First-principles data

formula & space group & system & expt. & method & remark & result \\
\hline
Chevrel-phase BaMo6S8 & - & +1.6% biaxial strain parallel to (0001), zero out-of-plane strain & - & PBEsol & - & calculated Eg 0.00 eV \\
Pb2SO5 & C2/m & +2% biaxial strain in the (001) plane, other dimensions held & - & PW91 & - & E(ε) − E(0) 2.829 meV atom⁻¹; ⟨σ∥⟩ (tension positive) 1.593 GPa \\
hexagonal SbB3N4 & P-6m2 & - & - & HSE06 & - & calculated Eg 0.00 eV \\
hexagonal diamond silicon & - & under biaxial strain of -0.75% in the (0001) plane & unstrained Si (diamond, Fd-3m): smallest direct gap 3.4 eV (approximate) & revPBE & - & calculated direct gap Eg,dir 1.142 eV \\
HfZr3O8 & Amm2 & -2% biaxial strain in the (001) plane & - & PBEsol & doubtful & mh* (harmonic average over directions) 1.193 mₑ \\
monoclinic K2Nb4Cr2O13 & C2/m & - & - & r2SCAN & - & highest spin magnetic moment among all atomic sites 3.620 Bohr magnetons \\
hexagonal BaSrSn2S6 & P-6m2 & - & - & vdW-DF & doubtful: it includes the strain energy of another functional's geometry & formation enthalpy -1.13 eV/atom \\
titanium dioxide-II & - & +1.6% [001] uniaxial strain & - & Buckingham (force field) & - & E(ε) − E(0) 2.162 meV atom⁻¹; tension-positive uniaxial stress 4.324 GPa \\
Ru2Cl3Br3 & Amm2 & +1% uniaxial strain along [100] & - & r2SCAN+rVV10 & - & calculated Eg 0.00 eV \\
orthorhombic Pb2AsVO6 & Pmm2 & - & - & PBE & - & cell volume per atom 15.0 Å^3/atom \\
Hf4SSe7 & P3m1 & +2% biaxial strain in the (0001) plane & - & rev-vdW-DF2 & - & lattice constant a 3.807 Å; cell length c 24.43 Å; density 7.035 g cm⁻³; mean NN distance 2.673 Å; shortest center-to-vertex distance in the S coordination polyhedron 2.574 Å; d_max from S to its first coordination shell 2.574 Å \\
C14 TaMn2 & - & - & - & TPSS & doubtful: the average over energy may be far from the value at the Fermi level itself, and can even change the other way & density of electronic states g(E) within roughly 0.4 eV on either side of the Fermi level 1.401 states/eV per atom \\
La2AlAs3 & P-6m2 & - & - & PET-OMAD-S (machine-learned potential) & - & cell volume per atom 25.5 Å^3/atom \\
orthorhombic Pb2ZrSnO6 & Amm2 & - & - & PBE & - & effective mass of electrons 0.32 mₑ \\
SnSi5Ge6 & P3m1 & +3% biaxial strain in the (0001) plane & - & PBEsol & - & cell volume per atom 23.5 Å^3/atom \\
ZrPtSe4 & P2/m & on the lattice of TiPtSe4 & - & PBE+D3(BJ) & doubtful & density of electronic states g(E) within roughly 0.2 eV on either side of the Fermi level 0.149 states/eV per atom \\
MgScS2I & I-4m2 & - & - & PET-MAD-S 1.6 (machine-learned potential) & - & cell volume per atom 26.8 Å^3/atom \\
NaBiTi2O6 & P4/mmm & - & - & r2SCAN+rVV10 & doubtful: it includes the strain energy of another functional's geometry & formation enthalpy -2.69 eV/atom \\
Ga4As3P & Cm & -2% biaxial strain in the (001) plane & - & GFN1-xTB (tight binding) & - & E(ε) − E(0) 6.434 meV atom⁻¹; ⟨σ∥⟩ (tension positive) -2.263 GPa \\
C15 ScAl2 & Fd-3m & at 6 GPa & - & PBE & - & cell volume per atom 17.1 Å^3/atom \\
trigonal ordered CdS0.5Se0.5 & P3m1 & - & - & GW (G₀W₀@PBE) & - & calculated direct gap Eg,dir 1.537 eV \\
tetragonal NiRu & P4/mmm & - & - & revPBE & without LO-TO splitting & ω_max(Γ) 223 1/cm \\
cubic tellurium & Pm-3m & - & Te (P3121): bulk modulus 23 GPa (298 K, isothermal) & vdW-DF-cx & - & incompressibility 59 GPa \\
monoclinic Sn2ZrGeS4Se4 & C2 & - & - & PBEsol & - & formation enthalpy -0.48 eV/atom \\
monoclinic Ga4SbP3As2 & Cm & - & - & PBE0@PBE & - & calculated direct gap Eg,dir 1.474 eV \\
trigonal HfMoSeTe3 & P3m1 & under biaxial strain of +1% in the (0001) plane & - & rev-vdW-DF2 & - & lattice constant a 3.681 Å; cell length c 13.57 Å; density 7.675 g cm⁻³; mean NN distance 2.749 Å; shortest center-to-vertex distance in the Hf coordination polyhedron 2.663 Å; d_max from Hf to its first coordination shell 2.890 Å \\
CaCu5-type LaCo5 & - & - & volume 14.96 Å³/atom (diffraction) & PBEsol & - & cell volume per atom 13.8 Å^3/atom \\
rhombohedral ordered In0.5Al1.5O3 & R3 & - & - & PBE & - & lattice constant a 5.005 Å; cell length c 13.46 Å; density 4.976 g cm⁻³; mean NN distance 1.912 Å \\
trigonal RhCo4Ni & P3m1 & +2.25% [1-100] uniaxial strain & - & PBEsol & - & net spin moment 1.30 Bohr magnetons per atom \\
monoclinic SrMnFeF7 & C2 & - & - & PBE+U & - & formation enthalpy -3.20 eV/atom \\
cubic YTi3N4 & Pm-3m & - & - & GFN1-xTB (tight binding) & - & cell volume per atom 9.1 Å^3/atom \\
trigonal cadmium silicon arsenide & P3m1 & at 2 GPa & - & PBE+D3 & - & cell volume per atom 23.9 Å^3/atom \\